| Compound | Space group | Case | Method | Remark | net magnetization [μB per atom] | experiment |
|---|---|---|---|---|---|---|
| Cu3Au-type Mn3Ge | - | (001) biaxial strain, ε = +2% | r²SCAN | - | 2.37 | unstrained Mn3Ge (D0_22, I4/mmm): saturation moment per atom 0.23 μB (298 K, composition Mn3.4Ge) |
| L12 Ni3Al | - | - | PBEsol+SOC | - | 0.17 | saturation moment per atom 0.0563 μB (magnetization measurement) |
| Zr2VC2N | No. 139 | - | GGA-PBEsol | - | 0.03 | - |
| Hf3VN | Pm-3m | on the lattice of Hf3TiN | MVS | - | 0.18 | - |
| Ru2Co2Ni | No. 10 | - | rev-vdW-DF2 | - | 0.73 | - |
| CoCu5 | No. 10 | - | TM | - | 0.24 | - |
| GdSc3In2N6 | No. 156 | - | r²SCAN | - | 0.58 | - |
| MnAu4 | No. 87 | - | PBEsol+SOC | - | 0.82 | saturation moment per atom 0.83 μB (Ni4Mo type, extrapolated to 0 K) |
| anti-ThCr2Si2-type Gd2BiO2 | - | (001) biaxial strain, ε = -1% | PBEsol+SOC | - | 2.77 | - |
| LuMn2Si2 | I4/mmm | - | optB88-vdW+U | - | 0.65 | - |
| ordered Mo0.5W0.5Fe4 | No. 65 | - | GGA-PBEsol | doubtful: it relaxed to a cell whose proportions differ from the given one's by over 8% | 1.69 | - |
| ZnSm2Y | No. 99 | in the MgSm2Y lattice | GGA-PBEsol | - | 3.36 | - |
| CrFe5Pd4 | No. 65 | - | r²SCAN | doubtful | 1.24 | - |
| Li2CuNi5 | No. 139 | - | PBEsol+SOC | - | 0.20 | - |
| CsOsF6 | No. 166 | - | HSE12 | - | 0.38 | - |
| YVOSe2 | No. 12 | at 10 GPa | MS0 | - | 0.40 | - |
| Co5Al4Ge | P4/mmm | +1% uniaxial strain along [001] | GGA-PBEsol | - | 0.12 | - |
| Ca2Mn4PbGe3 | No. 38 | in the Ba2Mn4PbGe3 lattice | r²SCAN | doubtful: it relaxed to a cell whose proportions differ from the given one's by over 8% | 1.62 | - |
| LiSrCuClF5 | No. 1 | - | GGA-PBEsol | - | 0.22 | - |
| CoFBr | P21/m | - | r²SCAN+rVV10 | - | 1.00 | - |
| HfV2S4Se2 | No. 164 | - | HSE06+SOC | - | 0.22 | - |
| Mn2N | No. 58 | - | revTPSS | - | 1.49 | - |
| Fr2MoOI5 | No. 107 | -4.5% strain applied along the [110] axis | LAK | not the ground state | 0.11 | - |
| Mn2CoGe | No. 216 | uniaxial [001] strain of +1.5%, laterally clamped | GGA-PBEsol | doubtful | 0.75 | unstrained Mn2CoGe (F-43m): saturation moment per atom 0.7475 μB (polycrystal, 5 K, SQUID) |